Calculated properties

Task: estimate the r2SCAN+D3(BJ) result for 2H-CuInO2 (#194).
Answer: lowest optical phonon frequency at Γ (imaginary shown as negative) 35.95 cm⁻¹

Q: What does MACE-MPA-0+D3(BJ) (machine-learned potential) give for Cd1 Hg1 Te2 (#31)?
A: The lowest optical phonon frequency at Γ (imaginary shown as negative) is 18.53 cm⁻¹.

Q: What does PBEsol give for Ag1 Cl2 Na1 (#166)?
A: The lowest optical phonon frequency at Γ (imaginary shown as negative) is 86.27 cm⁻¹.

Task: estimate the PET-MAD-S 1.6 (machine-learned potential) result for Al1 B1 C2 Na2 (#187) (at 4 GPa).
Answer: lowest optical phonon frequency at Γ (imaginary shown as negative) 120.5 cm⁻¹

Task: estimate the optB86b-vdW result for Cd2 Li1 Pt1 (#225).
Answer: lowest optical phonon frequency at Γ (imaginary shown as negative) 124.0 cm⁻¹

Task: estimate the PBE result for Al1 Bi1 O3 (#155).
Answer: lowest optical phonon frequency at Γ (imaginary shown as negative) 72.44 cm⁻¹

Q: What does LDA give for Br1 Cu1 Mg1 P1 (#123)?
A: The lowest optical phonon frequency at Γ (imaginary shown as negative) is 29.10 cm⁻¹.

Task: estimate the PBEsol result for Ga2 In1 N3 (#164).
Answer: lowest optical phonon frequency at Γ (imaginary shown as negative) 106.1 cm⁻¹, relative permittivity εr (electronic contribution, averaged over directions) 9.053 and n_avg (long-wavelength limit, mean over directions) 3.009
In experiments on Ga2 In1 N3 (alloy, P63mc), the electronic permittivity is 5.48 (film, NIR-UV spectroscopic ellipsometry).

Q: What does PBEsol give for ScGaGeSiO7 (P1) (-2% biaxial strain in the (001) plane)?
A: The lowest optical phonon frequency at Γ (imaginary shown as negative) is 118.0 cm⁻¹, the relative permittivity εr (electronic contribution, averaged over directions) is 3.755 and the n_avg (long-wavelength limit, mean over directions) is 1.938.

Task: estimate the PET-OMat-S (machine-learned potential) result for Cl1 H2 Li1 O1 (#63) (+1.5% biaxial strain in the (100) plane).
Answer: lowest optical phonon frequency at Γ (imaginary shown as negative) 60.32 cm⁻¹

Q: What does PBE give for Co2NiSi6 (I4/mmm) (+2% uniaxial strain along [100])?
A: The lowest optical phonon frequency at Γ (imaginary shown as negative) is 132.4 cm⁻¹.

Task: estimate the PET-OMat-S (machine-learned potential) result for Co3 Ge2 Hf3 Si1 (#189).
Answer: lowest optical phonon frequency at Γ (imaginary shown as negative) 53.06 cm⁻¹